According to PBEsol, ZrSnS4 in P-4m2, #115 (at 2 GPa) has a relative volume variation of -2.430 %.
At the PBE level, a 2D form of Nb3Se4S2 shows an electron work function of 4.99 eV.
According to PBEsol, GeSi3O8 in P-4, #81 (+2.4% biaxial strain in the (001) plane, other dimensions held) (remark: doubtful) has a directionally averaged hole effective mass (harmonic mean) of 3.889 m0.
According to SCAN, AuInO2 in R-3m (remark: doubtful: the gap is so narrow that the bands may be crossed or inverted) has a calculated lowest direct band-gap energy E_dir of 1.342 eV.
At the GW (G0W0 from PBE) level, sodium niobium oxide in Amm2, #38 shows a calculated lowest direct band-gap energy E_dir of 4.369 eV. In the lab, NaNbO3 (Pbcm) shows a smallest direct gap of 4.45 eV (295 K, spectroscopic ellipsometry).
According to PBE, diamond cubic elemental silicon has a mean atomic volume of 20.4 Å³/atom. As measured, it has a volume of 20.02 Å³/atom (298 K, diffraction).
According to optB86b-vdW, Ta5HfN6 in P-62m, #189 (remark: doubtful: it includes the strain energy of another functional's geometry) has a formation energy of -1.43 eV per atom.
According to PBE, body-centered cubic molybdenum has a density of states at the Fermi level of 0.623 states/eV per atom and a mean magnitude of the group velocity on the Fermi surface of 7.730 10⁵ m/s.
According to PBE, FeNi2ZnAl2 in Pm, #6 (+2% uniaxial strain along [001], other dimensions held) has a D(E) averaged from about 0.4 eV below to about 0.4 eV above EF of 0.633 states/eV per atom, a spin polarisation near the Fermi level of -11.05 %, a max. atomic spin moment ms of 0.899 Bohr magnetons, an E_strained − E_unstrained of 3.871 meV/atom and a stress along the uniaxial loading direction (positive for tension) of 5.217 GPa.
According to PBE, a 2D form of Hf3Se5Te (+1.6% uniaxial strain along a shortest lattice vector) has an electron affinity χ of 4.87 eV.
According to PBE, MnVO3 in R-3, #148 (at 1.5 GPa) has a mean atomic volume of 10.2 Å³/atom.
At the MACE-MPA-0 (machine-learned potential) level, HfNb2N3 in I4/mmm (+0.5% biaxial strain in the (110) plane) shows a mean atomic volume of 11.4 Å³/atom.